Simulation summary

We ran PBE on SnHg2Se4 in C2, no. 5 and found that its volume per atom is 30.1 Å3/atom. When SnHg2Se4 (I-4) is measured, the volume is 27.55 Å³/atom (diffraction).

When AgCoSi2 in Pmc21, no. 26 is calculated with PBEsol, the volume per atom is 13.7 Å3/atom.

We ran SevenNet-0 (machine-learned potential) on Zr3Mn8Al in P3m1 and found that its volume per atom is 13.9 Å3/atom.

We ran PBE+D3(BJ) on hafnium tetraiodide in P2/c, no. 13 and found that its volume per atom is 39.6 Å3/atom. In the lab, HfI4 (C2/c) shows a volume of 40.23 Å³/atom (diffraction).

When CuCdF4 in I4/mcm, no. 140 is calculated with PBE, the volume per atom is 12.9 Å3/atom. When it is measured, the volume is 12.21 Å³/atom (293 K, diffraction).

We ran PBEsol on MoAg in P21/m and found that its volume per atom is 16.0 Å3/atom.

We ran MACE-MPA-0 (machine-learned potential) on Sn2Pb3SSe4 in R3m, no. 160 and found that its volume per atom is 28.6 Å3/atom.

We ran MACE-MPA-0 (machine-learned potential) on Sn3Sr in Pm-3m, no. 221 and found that its volume per atom is 29.0 Å3/atom.